Computed values

Task: estimate the linear response in PBEsol result for scandium zirconium cobalt silicide (ScZrCo4Si4) (space group P4/mmm, no. 123).
Answer: λ 0.20

Q: What does linear response in r2SCAN give for Sc3Mg2In (space group P-3m1)?
A: The λ is 0.21.

Task: estimate the linear response in PBEsol result for Li2AgSi2 (space group I41/amd).
Answer: λ 0.28

Q: What does linear response in PBEsol give for sodium mercury thallium antimonide (Na4HgTlSb) (space group R3m, no. 160)?
A: The λ is 0.63.

Q: What does linear response in r2SCAN give for CaSiH (space group Cmcm, no. 63)?
A: The λ is 0.56.

Q: What does linear response in r2SCAN give for Nb2TiCN2 (space group P-3m1, no. 164)?
A: The λ is 1.58.

Task: estimate the linear response in r2SCAN result for niobium boride (Nb3B4) (space group Immm, no. 71).
Answer: λ 0.35

Task: estimate the linear response in PBEsol result for Mg3Ir2H5 (space group Cm).
Answer: λ 0.34

Task: estimate the linear response in PBEsol result for SnTa2Se4 (space group R-3m).
Answer: λ 1.13

Q: What does linear response in PBEsol give for niobium cadmium carbide (Nb2CdC) (space group R-3m, no. 166)?
A: The λ is 0.38.

Q: What does linear response in PBEsol give for the Ba-Au compound BaAu2 (space group P6/mmm, no. 191)?
A: The λ is 0.30.

Task: estimate the linear response in r2SCAN result for Sn6As2P3S (space group Cmmm, no. 65).
Answer: λ 0.84

Task: estimate the linear response in r2SCAN result for the Sr-La-Rh compound SrLaRh4 (space group F-43m, no. 216).
Answer: λ 0.47

Task: estimate the linear response in PBEsol result for calcium rhodium antimonide (Ca2Rh3Sb) (space group R-3m, no. 166).
Answer: λ 0.38

Task: estimate the linear response in PBEsol result for the Ta-Pt compound TaPt2 (space group Immm, no. 71).
Answer: λ 0.40

Task: estimate the linear response in PBEsol result for LiYPt2As2 (space group P63/mmc).
Answer: λ 0.66

Q: What does linear response in PBEsol give for LiMgPtAl (space group F-43m)?
A: The λ is 0.30.

Task: estimate the linear response in r2SCAN result for barium platinum silicide (BaPtSi3) (space group I4mm, no. 107).
Answer: λ 0.54
In experiments on it, the electron–phonon coupling constant is 0.5 (BaNiSn3 type, by McMillan's formula, assuming mu* = 0.13).

Q: What does linear response in PBEsol give for lutetium sulfide (Lu3S4) (space group I4/mmm, no. 139)?
A: The λ is 0.26.

Task: estimate the linear response in r2SCAN result for lanthanum iridium silicide (LaIrSi2) (space group Cmcm, no. 63).
Answer: λ 0.63

Task: estimate the linear response in PBEsol result for the La-Ni compound LaNi (space group Cmcm, no. 63).
Answer: λ 0.60

Task: estimate the linear response in PBEsol result for palladium bismuth antimonide (Pd2BiSb) (space group P-6m2, no. 187).
Answer: λ 0.51

Q: What does linear response in PBEsol give for the Ba-Cd compound BaCd (space group Pm-3m, no. 221)?
A: The λ is 0.43.

Q: What does linear response in PBEsol give for Y2NaPo3 (space group P-3m1, no. 164)?
A: The λ is 0.37.

Q: What does linear response in PBEsol give for the Sr-Au compound SrAu5 (space group P6/mmm, no. 191)?
A: The λ is 0.33.

Task: estimate the linear response in r2SCAN result for LaPtIn (space group P-62m).
Answer: λ 0.59

Q: What does linear response in r2SCAN give for dysprosium rhodium boride (DyRh3B2) (space group P6/mmm, no. 191)?
A: The λ is 0.77.

Q: What does linear response in r2SCAN give for tantalum niobium germanide (TaNb2Ge) (space group P42/mmc, no. 131)?
A: The λ is 1.47.

Q: What does linear response in PBEsol give for ZrSiS (space group I4/mmm)?
A: The λ is 0.30.

Q: What does linear response in PBEsol give for the La-Ac-In compound La5AcIn2 (space group P4/mmm, no. 123)?
A: The λ is 1.58.

Task: estimate the linear response in PBEsol result for the Ac-Ni compound AcNi (space group P63/mmc, no. 194).
Answer: λ 0.49

Q: What does linear response in PBEsol give for Nb3Sb (space group Pm-3n)?
A: The λ is 0.33.
In the lab, it shows an electron–phonon coupling constant of 0.3 (polycrystal, by McMillan's formula, McMillan equation).